formula, space group, system, functional, remark, result, measured
B20 manganese silicide, -, -, "Meep, on r2SCAN", -, contrast of the mask's dense lines 97.1 %; mask's difference in best focus between two pitches 5.8 nm, -
U2Re2C3, C2/m, -, DFT-r2SCAN, -, largest atomic moment 1.43 μB; magnetisation 0.00 T; size of the spin polarisation at Fermi level 0.00 %; lead of parallel spins over the best other order -35 meV per magnetic atom, -
CaO, P63/mmc, "wavelength: 193, thickness: 2000, diameter: 50, bias: 3, gap: HSE06, bands: semilocal", "a photodiode's simulation (drift-diffusion, with HSE06's gap and AMSET on r2SCAN's bands)", -, photodiode bandwidth 3.90 GHz; quantum efficiency at 193 nm 100 %; bandwidth-efficiency product 3.90 GHz; saturation current density 397.6 A/cm², -
trigonal Cu6Ge2HI7, P3m1, -, "r2SCAN with independent particles and HSE06's gap, where absorption reaches 1 per μm", -, photon energy at which absorption reaches 1 per μm 1.06 eV, -
Li2HgSnTe4, I-42m, "temperature: 600, bands: hse06, carriers: electrons, doping: 19", r2SCAN's bands fitted to HSE06's (with spin-orbit coupling), -, "band gap of the bands used, in HSE06 with spin-orbit coupling 1.07 eV", -
monoclinic Mg2AlF7, C2/m, -, DFT-r2SCAN, -, electronic permittivity by r2SCAN 1.84, -
tetragonal InSnO2, I4mm, -, DFT-r2SCAN, -, magnetic moment 0.00 μB/atom, -
orthorhombic MgZn2O3, Imm2, temperature: 300, DFT-r2SCAN, -, lattice thermal conductivity in its best direction at 300 K by the Boltzmann equation in r2SCAN 38.97 W/(m K); mean lattice thermal conductivity with one isotope of each element at 300 K by the Boltzmann equation in r2SCAN 36.77 W/(m K); share of the heat-carrying phonons' scattering that is by four-phonon collisions at 300 K by the Boltzmann equation in r2SCAN 7.0 %; free path beyond which half of the heat is carried at 300 K by the Boltzmann equation in r2SCAN 121.7 nm; lattice thermal conductivity along a at 300 K by the Boltzmann equation in r2SCAN 38.97 W/(m K); lattice thermal conductivity along b at 300 K by the Boltzmann equation in r2SCAN 30.17 W/(m K), -
hexagonal RbB4N4, P-6m2, -, "r2SCAN+rVV10, from the optical spectrum", -, plasma energy of the free electrons 2.60 eV, -
C49 zirconium disilicide (111) surface, -, -, DFT-r2SCAN, -, surface energy 1.54 J/m2, -
orthorhombic V3N, C2221, -, DFT-r2SCAN, -, volume 11.3 Å³/atom, -
cubic Mg3VO4, Pm-3m, "temperature: 300, grain: 20", Boltzmann equation in r2SCAN+U, without scattering by spins, mean lattice thermal conductivity at 300 K by the Boltzmann equation in r2SCAN+U 44.81 W/(m K); lattice thermal conductivity in its worst direction at 300 K by the Boltzmann equation in r2SCAN+U 44.81 W/(m K); ratio of the best direction's lattice thermal conductivity to the worst's at 300 K by the Boltzmann equation in r2SCAN+U 1.00; mean lattice thermal conductivity in r2SCAN+U at 300 K in grains of 20 nm 12.8 W/(m K), -
tetragonal Zn2AuGaTe4, I-42m, "temperature: 900, bands: hse06, carriers: electrons, doping: 19", "AMSET without the carriers' screening of phonons (r2SCAN's bands fitted to HSE06's, with spin-orbit coupling)", -, share of polar phonons in the pure crystal's scattering of electrons at 900 K 88 %; rate at which polar phonons scatter electrons in the pure crystal at 900 K 42.2 per ps; conductivity with 10¹⁹ electrons per cm³ at 900 K by AMSET 297 S/cm; Seebeck coefficient with 10¹⁹ electrons per cm³ at 900 K by AMSET -168 μV/K, -
tetragonal CdIn2SiAs4, I-42m, -, DFT-HSE06, -, calculated band gap 0.98 eV, -
monoclinic LaO(O2), C2/m, -, r2SCAN+rVV10, -, density 5.88 g/cm³; energy above competing phases 66 meV/atom; cohesive energy 5.54 eV/atom, -
tetragonal KMg2SbP, P4/nmm, -, DFT-r2SCAN, -, least plasma energy over polarisations 0.51 eV; ratio of the second-greatest to the greatest of the three principal plasma energies 1; share of sunlight that a flat surface absorbs 53 %; plasmonic quality −ε1/ε2 at 1064 nm 4.94; reflectance at 1064 nm 70 %; contrast of the reflectance between polarisations at 1064 nm 71 points, -
orthorhombic CsCaInS3, Cmcm, -, vdW-DF3-opt2, -, formation energy -1.41 eV/atom, -
W2TeSeS2, Cm, -, r2SCAN+rVV10, -, density 8.51 g/cm³; cohesive energy 5.31 eV/atom, -
SrC3H, P-3m1, -, DFT-r2SCAN, -, density 3.20 g/cm³; energy above competing phases -13 meV/atom; cohesive energy 5.67 eV/atom; states at Fermi level 0.12 per eV per atom, -
zinc-blende beryllium telluride, -, -, DFT-r2SCAN, -, volume 22.6 Å³/atom, -
monoclinic GaRh3S6, P21, -, DFT-HSE06, -, magnetic moment 0.00 μB/atom, -
rhombohedral SnSb2Te4, R-3m, "temperature: 600, bands: hse06, carriers: holes, doping: 19", "AMSET without the carriers' screening of phonons (r2SCAN's bands fitted to HSE06's, with spin-orbit coupling)", -, rate at which polar phonons scatter holes in the pure crystal at 600 K 51.4 per ps; Seebeck coefficient with 10¹⁹ holes per cm³ at 600 K by AMSET 286 μV/K, -
monoclinic GaAlSe3, Cm, -, r2SCAN+rVV10, -, bulk modulus 37 GPa, -
monoclinic CuNi6O12, C2/m, temperature: 600, "self-consistent phonons (a learned potential corrected by r2SCAN+rVV10, on DFT's structure as the potential relaxed it when warm)", -, "anharmonicity σ, without zero-point motion, at 600 K by SCPH in a potential corrected to r2SCAN 0.33", -
Ti4CN2, Cmmm, -, DFT-r2SCAN, -, formation energy -1.50 eV/atom, -
Mg5Ag5Sb, P3m1, -, r2SCAN+rVV10, -, shear modulus 29 GPa; Young's modulus 76 GPa, -
monoclinic KTlIn2TeSe3, P21, "temperature: 600, bands: hse06, carriers: electrons, doping: 19", r2SCAN's bands fitted to HSE06's (with spin-orbit coupling), -, "band gap of the bands used, in HSE06 with spin-orbit coupling 2.27 eV", -
hexagonal ordered W0.5Mo0.5S2 (0001) surface, P-6, -, r2SCAN+rVV10, -, surface energy 0.16 J/m2, -
CaV2O6, Pmn21, -, GW (G0W0 from r2SCAN), -, calculated band gap 2.54 eV, -
orthorhombic Y2Ti3O9, Pnma, -, DFT-r2SCAN, -, "electronic permittivity 5.51; lowest optical vibration at Γ -126 cm⁻¹; highest vibration at Γ, with the longitudinal shift 870 cm⁻¹", -
epsilon-trinickel nitride (20-21) surface, -, non-spin-polarized, DFT-r2SCAN, -, surface energy 1.83 J/m2, -
orthorhombic bismuth indate (BiInO3), Pna21, -, r2SCANh, -, volume 14.1 Å³/atom, volume = 13.99 Å³/atom (diffraction)